Calculated properties

Compound; Space group; System; Method; Remark; Result; observed
LiAgPb2Cl6; R3; -; r2SCAN0; -; "calculated largest energy gap near the Fermi level 5.711 eV; calculated energy separation between the highest filled and lowest empty states 5.711 eV"; -
orthorhombic perovskite yttrium indium oxide; -; Ag-for-In substitution, 1-in-8 replacement; HSE06; -; "calculated largest energy gap near the Fermi level 2.066 eV; calculated energy separation between the highest filled and lowest empty states 2.066 eV"; undoped YInO3 (P63cm): band gap 3.8 eV (powder, diffuse reflectance edge)
MnAg2GeS4; I-4; As-for-S substitution, 1-in-16 replacement; r2SCAN+rVV10; -; "calculated largest energy gap near the Fermi level 0.709 eV; calculated energy separation between the highest filled and lowest empty states 0.020 eV"; -
ε-indium monoselenide; P-6m2; -; optB88-vdW; -; "calculated largest energy gap near the Fermi level 0.285 eV; calculated energy separation between the highest filled and lowest empty states 0.285 eV"; band gap 1.31 eV (4 K, near-band-edge photoluminescence peak)
SnSSe; C2; -; r²SCAN; -; "calculated largest energy gap near the Fermi level 1.846 eV; calculated energy separation between the highest filled and lowest empty states 1.846 eV"; SnSSe (alloy, P-3m1): band gap 1.59 eV (nanostructure, diffuse reflectance)
ordered GaP0.75As0.25; P2221; neutral P antisite on the As site, 32-atom supercell; B3LYP; -; "calculated largest energy gap near the Fermi level 2.555 eV; calculated energy separation between the highest filled and lowest empty states 2.555 eV"; GaP0.75As0.25 (alloy, F-43m): band gap 2.12 eV (300 K, indirect, single-crystal epitaxial film, optical measurement)
Sc2Se3; -; Y substituting for Sc in a sheet, 1 in 14; PBEsol; -; "calculated largest energy gap near the Fermi level 1.318 eV; calculated energy separation between the highest filled and lowest empty states 1.318 eV"; -
HZnOF; Pnma; Hg-for-Zn substitution, 1-in-8 replacement; LC-ωPBE+SOC; -; "calculated largest energy gap near the Fermi level 9.380 eV; calculated energy separation between the highest filled and lowest empty states 9.380 eV"; undoped HZnOF (Pna21): optical gap 3.25 eV (298 K, indirect transition assumed in Tauc analysis, UV-Vis Tauc plot)
ordered Zr0.5Ti0.5SiO4; Cm; Nb-for-Ti substitution, 1-in-4 replacement; HSE06; -; "calculated largest energy gap near the Fermi level 4.150 eV; calculated energy separation between the highest filled and lowest empty states 0.000 eV; total magnetization of the cell 1 Bohr magnetons; largest atomic spin magnetic moment 0.326 Bohr magnetons"; -
ordered ZnS0.125Se0.875; Cm; neutral S antisite on the Se site (site 5 of 5), 32-atom supercell; LDA; -; "calculated largest energy gap near the Fermi level 1.194 eV; calculated energy separation between the highest filled and lowest empty states 1.194 eV"; -
ordered MgGa1.5Al0.5O4; R3m; neutral missing O atom (next to 2 Ga and 2 Mg), 28-atom supercell; SCAN0; -; "calculated largest energy gap near the Fermi level 4.096 eV; calculated energy separation between the highest filled and lowest empty states 4.096 eV"; -
Zn5CdS2Se4; P3m1; P-for-Se substitution (site 1 of 4), 1-in-12 replacement; LDA; -; "calculated largest energy gap near the Fermi level 0.789 eV; calculated energy separation between the highest filled and lowest empty states 0.000 eV"; -
HgZn2SSe2; Cm; neutral Zn-on-Hg antisite, 36-atom cell; HSE06; -; "calculated largest energy gap near the Fermi level 1.511 eV; calculated energy separation between the highest filled and lowest empty states 1.511 eV"; -
monoclinic indium germanate; -; Cr-for-Ge substitution, 1-in-8 replacement; HSE06; doubtful; calculated largest energy gap near the Fermi level 2.945 eV; undoped In2Ge2O7 (C2/m): band gap 4.43 eV
Mg3N2; Ia-3; -; HSE06; -; "calculated largest energy gap near the Fermi level 2.776 eV; calculated energy separation between the highest filled and lowest empty states 2.776 eV"; band gap 2.8 eV (anti-bixbyite)
ordered In0.125Al0.875N; Pm; As-for-N substitution (site 5 of 8), 1-in-16 replacement; r²SCAN; -; "calculated largest energy gap near the Fermi level 2.062 eV; calculated energy separation between the highest filled and lowest empty states 2.062 eV"; -
PbLaCsF6; P3; -; HSE06; -; "calculated largest energy gap near the Fermi level 6.629 eV; calculated energy separation between the highest filled and lowest empty states 6.629 eV"; -
Mg2NiO3; P-3m1; neutral O vacancy (next to 3 Mg and 3 Ni), 54-atom cell; BEEF-vdW; -; "calculated largest energy gap near the Fermi level 0.680 eV; calculated energy separation between the highest filled and lowest empty states 0.000 eV"; -
AlWO4; C2/m; Pb-for-Al substitution, 1-in-6 replacement; r²SCAN; -; "calculated largest energy gap near the Fermi level 0.614 eV; calculated energy separation between the highest filled and lowest empty states 0.614 eV"; -
GaAl7P7As; Cm; -; rev-vdW-DF2; -; "calculated largest energy gap near the Fermi level 1.476 eV; calculated energy separation between the highest filled and lowest empty states 1.476 eV"; -
CoAuS2; P63/mmc; -; DD-RSH-CAM; -; "calculated largest energy gap near the Fermi level 1.710 eV; calculated energy separation between the highest filled and lowest empty states 1.710 eV"; -
Na5MoNO4; Cmcm; S substituting for N, 1 in 4; PBEsol; doubtful; calculated largest energy gap near the Fermi level 2.226 eV; -
ordered ZnS0.4Se0.6; Cm; Cu-for-Zn substitution (site 3 of 3), 1-in-15 replacement; r2SCAN+rVV10; -; "calculated largest energy gap near the Fermi level 1.752 eV; calculated energy separation between the highest filled and lowest empty states 0.000 eV"; ZnS0.4Se0.6 (alloy, F-43m): band gap 2.83 eV (film, optical transmittance)
Zn2BeMgTe4; P3m1; Sb-for-Zn substitution (site 1 of 2), 1-in-8 replacement; HSE06; -; "calculated largest energy gap near the Fermi level 0.862 eV; calculated energy separation between the highest filled and lowest empty states 0.149 eV; total magnetization of the cell 1 Bohr magnetons; largest atomic spin magnetic moment 0.415 Bohr magnetons"; -